{"compound": "Si5GeP8", "space_group": "Cc", "method": "DFT-PBEsol", "computed smallest direct gap [eV]": 0.504}
{"compound": "Cu2InGaO4", "space_group": "P2/m", "method": "DFT-PBE", "computed smallest direct gap [eV]": 0.257}
{"compound": "PbCd2S3", "space_group": "Cc", "method": "HSE06@PBE", "computed smallest direct gap [eV]": 2.736}
{"compound": "H4ScNF4", "space_group": "I4/mcm", "system": "at p = 6 GPa", "method": "DFT-HSE06", "computed smallest direct gap [eV]": 8.397}
{"compound": "SnTiSr2O6", "space_group": "Fm-3m", "system": "+2% equibiaxial strain in (001), other strain components zero", "method": "optB88-vdW", "computed smallest direct gap [eV]": 3.007}
{"compound": "zinc-blende cadmium selenide", "space_group": "F-43m", "system": "(001) biaxial strain, ε = +2%", "method": "r²SCAN+rVV10", "computed smallest direct gap [eV]": 0.878, "measured": "unstrained CdSe (zincblende, F-43m): band gap = 1.7 eV (300 K)"}
{"compound": "HgZnS2", "space_group": "P3m1", "method": "DFT-HSE06", "computed smallest direct gap [eV]": 1.516}
{"compound": "SnNaP", "space_group": "P63mc", "system": "(10-10) biaxial strain, ε = +3%", "method": "GW (G₀W₀@PBE)", "computed smallest direct gap [eV]": 1.305}
{"compound": "SnHfPb2O6", "space_group": "Fm-3m", "method": "DFT-PBEsol", "computed smallest direct gap [eV]": 2.538}
{"compound": "Ta2O5 (tantalum pentoxide)", "space_group": "Pmm2", "system": "(001) biaxial strain, ε = +2%", "method": "DFT-PBEsol", "computed smallest direct gap [eV]": 2.474, "measured": "unstrained Ta2O5 (Amm2): band gap = 4.0 eV (powder, diffuse reflectance)"}
{"compound": "Ga4AlBN6", "space_group": "P3m1", "method": "HSE06@PBE", "computed smallest direct gap [eV]": 3.793}
{"compound": "ZrSiO4 (zirconium silicate)", "space_group": "F-43m", "system": "(110) biaxial strain, ε = -1%", "method": "GW (G₀W₀@PBEsol)", "computed smallest direct gap [eV]": 7.166}
{"compound": "AlYSe3", "space_group": "R-3c", "method": "DFT-PBEsol", "computed smallest direct gap [eV]": 0.694}
{"compound": "wurtzite AlSb", "space_group": "P63mc", "system": "+1.5% shear strain between [1-100] and [0001]", "method": "B3LYP", "computed smallest direct gap [eV]": 2.205, "measured": "unstrained AlSb (F-43m): smallest direct gap = 2.32 eV"}
{"compound": "ZnSnO3", "space_group": "R32", "method": "DFT (LDA)", "computed smallest direct gap [eV]": 1.262, "measured": "ZnSnO3 (R-3): optical gap = 3.7 eV (at an unstated temperature, by optical absorption)"}
{"compound": "alpha-silicon nitride", "space_group": "P31c", "method": "DFT-r2SCAN", "computed smallest direct gap [eV]": 5.298, "measured": "optical gap = 5.6 eV (powder, diffuse reflectance edge)"}